First-principles data

Task: estimate the vdW-DF result for RuO2 (P42/mnm).
Answer: electronic DOS in a window of about ±0.2 eV centered on the Fermi energy 0.560 states/eV per atom

Q: What does PET-OMat-S+D3(BJ) (machine-learned potential) give for In₄Al₂SbAs₅ (#156) (remark: without LO-TO splitting)?
A: The ω_max(Γ) is 347 cm-1.

Q: What does GW (G0W0 from r2SCAN) give for Ca3Ti2O7 (I4/mmm)?
A: The computed bandgap energy is 3.67 eV.
In experiments on Ca3Ti2O7 (Cmc21), the band gap is 3.94 eV (single crystal, 300 K, optical absorption).

Q: What does DFT (r2SCAN) give for In₃AlGa₂As₃Sb₃ (#157)?
A: The elastic Debye temperature θD is 259.5 K.